Computed values

Compound & Symmetry & experiment & Functional & Result \\
\hline
YNaTe$_{4}$O$_{10}$ & P4$_{2}$/nbc, No. 133 & a = 8.934, c = 13.485 Å (298 K, diffraction) & DFT (PBE) & unit cell dimension a 9.121 angstrom; c lattice constant 13.632 angstrom \\
sigma-phase AlTa$_{2}$ & - & a = 9.828, c = 5.232 Å (Nb2Al type) & HSE06+D3 & unit cell dimension a 9.771 angstrom; c lattice constant 5.114 angstrom \\
USi$_{3}$ (uranium trisilicide) & Pm$\bar{3}$m, No. 221 & a = 4.035 Å (Cu3Au type) & HSEsol & unit cell dimension a 3.990 angstrom \\
orthorhombic cesium lead bromide & - & a = 8.255, b = 11.759, c = 8.207 Å (diffraction, on the paper's own axes) & DFT (PBEsol) & unit cell dimension a 8.394 angstrom; lattice parameter b 11.648 angstrom; c lattice constant 7.971 angstrom \\